With PBEsol+D3(BJ), we obtain for RbSr2Ca3 in P4/mmm a DOS near E_F (about ±0.2 eV) of 1.055 states/eV per atom.

With r2SCAN, we obtain for MgAg2SiS4 in P-42m (remark: without LO-TO splitting) an ω_max(Γ) of 498 cm-1.

Calculations on Cu4 Mg1 Mn1 S8 Si2 in Pm with PET-OMat-S (machine-learned potential) yield an atomic volume of 18.8 A^3/atom.

Calculations on LiPd2Au9 in P-3m1 with PET-OMat-S (machine-learned potential) yield a ΔE_f of -0.19 eV per atom.

With PBEsol+D3, we obtain for BaSi2 in P4332 an atomic volume of 24.4 A^3/atom. Experimentally, BaSi2 (P-3m1) has a volume of 25.20 Å³/atom (diffraction).

Calculations on Bi1 O6 P1 Sr1 in P312 with HSE06 yield a calculated E_g^dir of 3.137 eV.

With PBEsol, we obtain for Ag1 Ga1 Sc1 in P6̄m2 a bulk modulus B_0 of 96 GPa.

Calculations on B2 Ir3 Sr1 in P6/mmm with HSE06 yield a bulk modulus B_0 of 241 GPa.

Calculations on Ge1 Pb5 Sn2 in Pm with PET-MAD-S 1.6 (machine-learned potential) yield a ΔE_f of 0.16 eV per atom.

Calculations on Lu1 Nb2 O8 Y1 in Cm with r2SCAN+D3(BJ)-ATM yield a ΔE_f of -3.36 eV per atom.

Calculations on Nb4 Ta1 in R3̄m (on the lattice of TaMo4) with r2SCAN yield a DOS near E_F (about ±0.2 eV) of 1.194 states/eV per atom.

Calculations on Au2 Bi1 Cl6 Li1 in R3̄ with r2SCAN yield a ρ_calc of 5.576 g/cc, a mean nearest-neighbour distance of 2.507 Å, a cell length a of 6.816 Å, a unit cell dimension c of 18.26 Å and an average distance from the Au site to its 6 nearest neighbors of 3.102 Å.

Calculations on Ca3SrO4 in Cmmm with optPBE-vdW yield a ΔE_f of -3.16 eV per atom.

Calculations on Al1 Cu1 Ru1 in P4/nmm with MS-B86bl yield a DOS near E_F (about ±0.2 eV) of 0.714 states/eV per atom.

With optB88-vdW, we obtain for IrAl5 in Pmmm (+2.4% biaxial strain in the (010) plane) a DOS near E_F (about ±0.2 eV) of 0.358 states/eV per atom.

With r2SCAN, we obtain for hcp Co in P63/mmc (+3% shear strain between [1-100] and [0001]) a calculated band gap E_g of 0.00 eV. As measured, unstrained Co (P63/mmc) has a band gap of 0 eV (a metal, no gap).

Calculations on Al1 Ge1 in Cm with HSE06 yield an atomic volume of 20.9 A^3/atom.

Calculations on mercuric oxide in R3m with PBEsol+D3(BJ) yield a calculated band gap E_g of 0.00 eV. In the lab, HgO (Pnma) shows a band gap of 2.2 eV (at an unstated temperature).

Calculations on CdHg2In3Sb3O3 in Cm with MACE-MPA-0 (machine-learned potential) yield an atomic volume of 30.1 A^3/atom.

Calculations on HfTaNbC2 in Imm2 (+1% biaxial strain in the (001) plane) with r2SCAN yield a longest Ta bond length in the first coordination shell of 2.206 Å and an ε_zz (z normal to the (001) plane) of -0.660 %.

With SOGGA, we obtain for Cu4 Sb1 in I4/m an atomic volume of 13.4 A^3/atom.

With MACE-MPA-0 (machine-learned potential), we obtain for As4 Hg1 In4 S1 in R3m an atomic volume of 29.4 A^3/atom.

With rVV10, we obtain for Bi2 Br1 I1 S2 in Pmm2 (remark: doubtful: it relaxed to a cell whose proportions differ from the given one's by over 8%) a calculated E_g^dir of 1.153 eV.

With r2SCAN, we obtain for YTi2Fe3 in P4/mmm a lowest zone-centre optic mode frequency (negative when imaginary) of 97.92 cm-1.

With HISS, we obtain for Pb3 S4 Se1 Sn2 in R3m (+1.6% biaxial strain in the (0001) plane, other dimensions held) a calculated band gap E_g of 0.65 eV.

With LDA, we obtain for Mg1 Ni2 Zr1 in P4/mmm an atomic volume of 14.8 A^3/atom.

Calculations on GaAl2N3 in P-3m1 with r2SCAN yield an atomic volume of 8.6 A^3/atom.

With HSE06, we obtain for Au3 Se4 V1 in P4̄3m (+0.75% biaxial strain in the (110) plane) a calculated band gap E_g of 1.21 eV.

With PET-MAD-S 1.6 (machine-learned potential), we obtain for As1 Ba1 Ca2 P1 in P4mm an atomic volume of 36.6 A^3/atom.

With HSE06, we obtain for Ag4 Ba1 Sb2 in R3̄m a calculated band gap E_g of 0.00 eV.

Calculations on Ga1 Ge2 S4 Sc1 Se1 in Cm with LDA yield an atomic volume of 19.7 A^3/atom.

With r2SCAN+SOC, we obtain for Ge3 Rh5 in Cmmm a DOS near E_F (about ±0.2 eV) of 0.400 states/eV per atom.